Simulation summary

geikielite (MgTiO3) (R-3); vdW-DF3-opt2; incompressibility: 170 GPa [experiment: bulk modulus = 161 GPa (single crystal, high-pressure single-crystal X-ray diffraction)]
Ta4AlC3 MAX phase; SCAN; incompressibility: 251 GPa [experiment: bulk modulus = 261 GPa (high-pressure X-ray diffraction)]
beta-brass (CuZn) (Pm-3m, cubic); DFT-PBE; incompressibility: 116 GPa [experiment: bulk modulus = 116.1 GPa (298 K, adiabatic, from single-crystal elastic constants, ultrasonic)]
fcc lead; OFR2; incompressibility: 50 GPa [experiment: bulk modulus = 46 GPa (fcc, 298 K)]